DFT-PBEsol run on TiO2 (space group Fd-3m) finished: cell volume per atom = 24.1 Å3/atom; vs measured: TiO2 (P42/mnm): volume 10.39 Å³/atom (300 K, diffraction)
B3LYP run on InGaSeTe (space group R3m), +1.5% biaxial strain in the (0001) plane (remark: doubtful: the step to a band edge, which was taken from another method's bands, may not hold here) finished: calculated VBM–CBM gap = 0.32 eV
DFT-PBEsol run on GeZrO3 (space group Pm-3m), on the lattice of SnZrO3 finished: G_Hill = 66.17 GPa, Young's modulus (Voigt–Reuss–Hill average) = 173.1 GPa, single-crystal elastic constant C11 = 299.8 GPa, single-crystal elastic constant C12 = 75.48 GPa, single-crystal elastic constant C44 = 45.80 GPa
rev-vdW-DF2 run on WMo3Se4Te4 (space group P-6m2) (remark: doubtful: the gap is so narrow that the bands may be crossed or inverted) finished: calculated VBM–CBM gap = 0.03 eV
DFT-PBE run on La2Co3Ni9P7 (space group P-6) finished: lattice parameter a = 9.144 Å, lattice constant c = 3.729 Å
SevenNet-l3i5 (machine-learned potential) run on KLiTa2O6 (space group Cmmm) finished: G_Hill = 98.40 GPa, Young's modulus (Voigt–Reuss–Hill average) = 237.8 GPa, Poisson's ratio (Voigt–Reuss–Hill average) = 0.208, isotropic aggregate VP = 6.368 km/s, polycrystalline transverse sound velocity = 3.865 km/s, Debye temperature from elastic constants = 544.9 K
DFT-PBEsol run on In3AlP2As2 (space group Pmm2), Pm order finished: cell volume per atom = 25.3 Å3/atom
revPBE run on Rb2CuSbCl6 (space group P-3m1), at 6 GPa finished: calculated VBM–CBM gap = 1.71 eV
WC run on HfV4N5 (space group I4/m) finished: calculated VBM–CBM gap = 0.00 eV
DFT-PBE run on Ca2CuAsO4 (space group P4/mmm) finished: lowest q = 0 optical phonon frequency ν_opt (minus sign if imaginary) = -236.4 cm⁻¹
PET-OMat-S (machine-learned potential) run on Heusler LaCu2In, -3% uniaxial strain along [111] finished: cell volume per atom = 20.1 Å3/atom; vs measured: unstrained LaCu2In (Fm-3m): volume 20.04 Å³/atom (diffraction)
DFT (r2SCAN) run on delafossite CuTaN2 (space group R-3m), +2.4% biaxial strain in the (0001) plane, other dimensions held finished: total energy per atom referenced to zero strain = 20.04 meV atom⁻¹, average in-plane normal stress (+ tensile, − compressive) = 10.56 GPa
DFT-PBEsol run on isoferroplatinum (Pt3Fe) (remark: not the ground state) finished: cell volume per atom = 14.3 Å3/atom; vs measured: volume 14.42 Å³/atom (diffraction)
DFT-PBEsol run on Pb2ScNbO6 (space group P4/mmm) finished: cell volume per atom = 13.2 Å3/atom
rev-vdW-DF2 run on MgCuO2 (space group P4mm), at 16 GPa finished: calculated VBM–CBM gap = 0.00 eV
DFT-PBEsol run on InGeSbTe4 (space group I-4m2), at 2 GPa finished: lattice parameter a = 5.912 Å, lattice constant c = 11.57 Å, D_calc = 6.728 g/cm^3, mean NN distance = 2.910 Å, shortest Sb–neighbor distance in the first coordination shell = 2.956 Å, maximum first-shell Sb–neighbour separation r_max = 3.012 Å; vs measured: InGeSbTe4 (trigonal) at ambient pressure: density 6.4722 g/cm³ (X-ray density from lattice parameters)
DFT-PBE run on Mg3Cu3As4 (space group P-43m) finished: cell volume per atom = 20.5 Å3/atom
SevenNet-l3i5 (machine-learned potential) run on TiNbCSi (space group R3m), at 10 GPa finished: cell volume per atom = 12.8 Å3/atom
DFT-PBE run on wolframite-type FeWO4, -0.8% uniaxial strain along [001] finished: maximum first-shell O–neighbour separation r_max = 2.135 Å, average transverse strain = 0.250 %
MACE-MPA-0 (machine-learned potential) run on TiS (space group P63/mmc) finished: cell volume per atom = 14.8 Å3/atom; vs measured: volume 15.18 Å³/atom (diffraction)
DFT-PBEsol run on Al3AsP2 (space group P3m1) finished: directionally averaged hole effective mass (harmonic mean) = 0.310 mₑ, G_Hill = 43.64 GPa, Young's modulus (Voigt–Reuss–Hill average) = 111.1 GPa, single-crystal elastic constant C11 = 148.7 GPa, single-crystal elastic constant C12 = 52.98 GPa
DFT-PBEsol run on ZrHf2IrSi4 (space group Pm) finished: cell volume per atom = 16.0 Å3/atom
WC run on Hf2ZrVO8 (space group Cmmm) finished: electronic DOS in a window of about ±0.4 eV centered on the Fermi energy = 0.292 states/eV per atom, spin polarization P close to the Fermi level = 97.72 %, maximum local spin moment = 0.961 Bohr magnetons
DFT-PBEsol run on alpha-GeTe, -1.5% biaxial strain in the (0001) plane (remark: without LO-TO splitting) finished: highest Γ-point phonon frequency = 131 cm⁻¹; vs measured: unstrained GeTe (rhombohedral, R3m): highest zone-centre phonon 123 cm⁻¹ (A1 mode, Raman)